[r2SCAN] Ca1 Mn2 Si2 Y1 in P4mm: maximum on-site magnetic moment = 3.63 Bohr magnetons, magnetisation μ0M = 0.00 T, abs((N_↑ − N_↓)/(N_↑ + N_↓)) at EF = 0.0 %, lowest energy among non-FM spin configurations, referenced to FM = -214 meV per magnetic atom
[r2SCAN] Co2 Fe1 Si1 in Fm-3m: maximum on-site magnetic moment = 3.10 Bohr magnetons, magnetisation μ0M = 1.59 T, abs((N_↑ − N_↓)/(N_↑ + N_↓)) at EF = 70 %; vs experiment: ordered moment 2.6 μB (L2_1 full Heusler, for Fe, 300 K, XMCD at L2), saturation magnetisation 1.546 T (bulk)
[r2SCAN+U] cubic ferric fluoride in Pm-3m: maximum on-site magnetic moment = 4.08 Bohr magnetons, magnetisation μ0M = 0.00 T, lowest energy among non-FM spin configurations, referenced to FM = -175 meV per magnetic atom; vs experiment: FeF3 (R-3c): saturation magnetisation 0.00402 T (300 K, weak ferromagnetic moment); FeF3 (pyrochlore, Fd-3m): ordered moment 3.32 μB (for Fe, neutron diffraction)
[r2SCAN] Ba1 Co1 S2 in Pmmn: maximum on-site magnetic moment = 2.14 Bohr magnetons, magnetisation μ0M = 0.00 T, lowest energy among non-FM spin configurations, referenced to FM = -107 meV per magnetic atom; vs experiment: Ba1 Co1 S2 (P4/nmm): ordered moment 3 μB (for Co, roughly, by neutron diffraction, on a powder)
[r2SCAN] Co3 Ga1 Mn2 Ni2 in P4mm: maximum on-site magnetic moment = 3.54 Bohr magnetons, magnetisation μ0M = 1.69 T, abs((N_↑ − N_↓)/(N_↑ + N_↓)) at EF = 30 %, lowest energy among non-FM spin configurations, referenced to FM = 34 meV per magnetic atom
[r2SCAN] Ni1 O4 Sr3 in Pm-3m: maximum on-site magnetic moment = 1.60 Bohr magnetons, magnetisation μ0M = 0.00 T, lowest energy among non-FM spin configurations, referenced to FM = -87 meV per magnetic atom
[r2SCAN] LaCoFeO6 in P312: maximum on-site magnetic moment = 2.27 Bohr magnetons, magnetisation μ0M = 0.00 T, lowest energy among non-FM spin configurations, referenced to FM = -22.6 meV per magnetic atom
[r2SCAN] L10 MnPd in P4/mmm: maximum on-site magnetic moment = 4.12 Bohr magnetons, magnetisation μ0M = 0.00 T, abs((N_↑ − N_↓)/(N_↑ + N_↓)) at EF = 0.0 %, lowest energy among non-FM spin configurations, referenced to FM = -170 meV per magnetic atom; vs experiment: MnPd (CuAuI type, P4/mmm): ordered moment 4.4 μB (for Mn, 298 K, neutron diffraction)